Simulation summary

monoclinic Cd2Zn3O5 (Cm, monoclinic) was studied in DFT-PBEsol, where its volume equals 13.3 Å³ per atom. Within DFT-HSE06, hexagonal Ni3In2Ge (P6/mmm, hexagonal) (-1.6% isotropic strain within the (11-20) plane) is found to have a volume of 15.8 Å³ per atom. Within DFT-r2SCAN, trigonal Sn2PbSi (P3m1, trigonal) (pressure: 4.5 GPa) is found to have a volume of 29.9 Å³ per atom. Within PET-OMAD-S (machine-learned potential), orthorhombic TiNbPd4 (Pmmm, orthorhombic) is found to have a volume of 15.0 Å³ per atom. orthorhombic HfSn2GeO8 (Cmmm, orthorhombic) was studied in DFT (LDA), where its volume equals 11.2 Å³ per atom. Within HISS, BaIrNiCu (R3m) is found to have a volume of 20.7 Å³ per atom. V2TaC2 (C2/c) was studied in r²SCAN+SOC, where its volume equals 11.1 Å³ per atom. In the lab, Ba2SnO4 (I4/mmm) at ambient pressure shows a volume of 16.17 Å³/atom (diffraction). monoclinic barium orthostannate (P21/m, monoclinic) (pressure: 4 GPa) was studied in AM05, where its volume equals 18.4 Å³ per atom. Experiment gives unstrained MnNi3 (Pm-3m) a volume of 11.60 Å³/atom (diffraction). Within optB88-vdW, L12 MnNi3 (Pm-3m) (-1.6% biaxial strain in the (001) plane) is found to have a volume of 11.1 Å³ per atom. Within DFT-r2SCAN, trigonal Ta5Cr (P-3m1, trigonal) is found to have a volume of 17.0 Å³ per atom. MgCdSSe (Pmm2) (+1.6% biaxial strain in the (010) plane) was studied in PET-MAD-S 1.6+D3(BJ) (machine-learned potential), where its volume equals 25.6 Å³ per atom. Within PET-OMAD-S (machine-learned potential), cubic Sc2IrGa (Fm-3m, cubic) is found to have a volume of 17.1 Å³ per atom. Within PET-OMat-S (machine-learned potential), orthorhombic LaLuCo2Si2 (Imma, orthorhombic) (under uniaxial strain of -1.2% in the [100] direction) (remark: doubtful: it relaxed to a cell whose proportions differ from the given one's by over 8%) is found to have a volume of 18.1 Å³ per atom. tetragonal VTl2F4 (I4/mmm, tetragonal) was studied in DFT-r2SCAN, where its volume equals 17.1 Å³ per atom. Within DFT (LDA), monoclinic Ga5NPAs3 (Cm, monoclinic) is found to have a volume of 19.1 Å³ per atom. Within DFT-r2SCAN, tetragonal Sc3OsRuAu (I4/mmm, tetragonal) is found to have a volume of 17.3 Å³ per atom. Within DFT-HSE06, monoclinic Cd3AlGa2Sb3Te3 (Cm, monoclinic) is found to have a volume of 31.9 Å³ per atom. monoclinic KInS (P21/m, monoclinic) (+2% isotropic strain within the (001) plane) was studied in PET-OMat-S (machine-learned potential), where its volume equals 33.2 Å³ per atom. Within MACE-MPA-0 (machine-learned potential), Mg2CdZnSe4 (Cm) is found to have a volume of 27.0 Å³ per atom. Within DFT-PBEsol, tetragonal Sr2Ir2AlSi (P4mm, tetragonal) (-3% isotropic strain within the (001) plane) is found to have a volume of 22.5 Å³ per atom. Within DFT-PBEsol, rhombohedral Li2SiTeO6 (R3, rhombohedral) is found to have a volume of 9.9 Å³ per atom. rhombohedral Zr2VAl3 (R-3m, rhombohedral) (under uniaxial strain of -2.4% in the [0001] direction) was studied in DFT-PBEsol, where its volume equals 17.1 Å³ per atom. tetradymite-type Bi2Te2Se (R-3m, rhombohedral) (under uniaxial strain of +1.5% in the [1-100] direction) was studied in DFT (LDA), where its volume equals 31.3 Å³ per atom. monoclinic SnGeSTe (Cm, monoclinic) was studied in SevenNet-0 (machine-learned potential) (remark: doubtful: it relaxed to a cell whose proportions differ from the given one's by over 8%), where its volume equals 28.8 Å³ per atom. Within PBEsol+D3(BJ), monoclinic Cd2Hg2S3Te (Pm, monoclinic) is found to have a volume of 26.3 Å³ per atom. As measured, YGa (Cmcm) has a volume of 23.79 Å³/atom (diffraction). Within HSE03, orthorhombic YGa (Cmcm, orthorhombic) is found to have a volume of 24.1 Å³ per atom. Experimentally, Si3N4 (P63/m) has a volume of 10.39 Å³/atom (200 K, diffraction). Within non-SCC DFTB (tight binding), γ-Si3N4 (Fd-3m) is found to have a volume of 9.3 Å³ per atom. monoclinic BaSr3Mg2P4 (Cm, monoclinic) was studied in vdW-DF3-opt2, where its volume equals 27.4 Å³ per atom. Experiment gives CaPtAl (Pnma) a volume of 19.82 Å³/atom (293 K, diffraction). CaPtAl (P-62m) was studied in DFT-PBEsol, where its volume equals 19.3 Å³ per atom. tetragonal Na3Cd2Cl7 (I4/mmm, tetragonal) was studied in r²SCAN+D3(BJ), where its volume equals 26.4 Å³ per atom. Within AM05, cubic PtAg3 (Pm-3m, cubic) (under uniaxial strain of +2% in the [111] direction) is found to have a volume of 16.2 Å³ per atom. Ta3Pd2 (I4/mmm) was studied in revTPSS, where its volume equals 16.4 Å³ per atom.